compound  space group  case  lab value  theory  volume [Å³ per atom]
rhombohedral Y2ScAlO6  R-3  -  -  PET-OMat-S (machine-learned potential)  11.7
triclinic GePb2Si2C4Sn  P1  uniaxially strained by -1% along [001]  -  r2SCAN meta-GGA  16.1
BeZn4SSe4  R3m  -  -  r2SCAN meta-GGA  21.0
ZnZrRuRh  F-43m  -  -  DFT-LDA  14.6
Ga3P2As  P63mc  -  -  r2SCAN meta-GGA  21.1
tetragonal LaHg3Al  I4mm  biaxially strained by +1% in the (001) plane  -  r2SCAN meta-GGA  24.4
rhombohedral Zn5S2Se2Te  R3m  biaxially strained by -1.5% in the (10-10) plane  -  HSE12+SOC  22.4
orthorhombic Si7C  Pmm2  -  -  LAK  17.5
tetragonal ZrTiPt2Cu2In2  P-4m2  -  -  MACE-MPA-0 (machine-learned potential)  16.9
orthorhombic AgCu2Bi  Pmmn  -  -  WC  17.6
ZrSHCl  R3m  -  -  PET-OMat-S+D3(BJ) (machine-learned potential)  16.6
tetragonal SrAg2GaGe  I4mm  -  -  AM05  21.0
tetragonal WO3  P-42_1m  -  WO3 (P21/c): volume = 13.24 Å³/atom (diffraction)  SCAN+rVV10  13.9
low-pressure Mg3BN3  -  biaxially strained by +0.75% in the (0001) plane  unstrained Mg3BN3 (P63/mmc): volume = 12.46 Å³/atom (diffraction)  DFT (PBEsol)  12.5
L10 TiIr  -  -  volume = 15.21 Å³/atom (diffraction)  HISS  14.6
VNbC  R3m  -  -  r2SCAN meta-GGA  12.6